First-principles data

Ni2SiAs (P21/c, #14) / r²SCAN / formation energy: -0.34 eV per atom
ScAl3C3 (P63/mmc, #194) / r²SCAN+rVV10 / volume: 11.5 Å³ per atom; vs observed: volume = 11.68 Å³/atom (diffraction)
CsNiV3O9 (P-6c2, #188) / HSE06 / calculated band gap: 3.92 eV
Ta28Sb5Se4 (P-42m, #111) / r²SCAN / density: 13.05 g/cm³ / energy above competing phases: 103 meV/atom / cohesive energy: 6.81 eV/atom / states at Fermi level: 0.73 per eV per atom
CaIn2S4 (Cccm, #66) / r²SCAN+rVV10 / magnetic moment: 0.00 μB per atom
RhTi3V4S14 (0001) (P3, #143) / r²SCAN / adsorption energy of whole H2 in r2SCAN: -0.37 eV
LiCo4O8 (F-43m, #216) / r²SCAN / formation energy: -1.27 eV per atom
Ba2Si2Se (C2/c, #15) / r²SCAN / volume: 36.2 Å³ per atom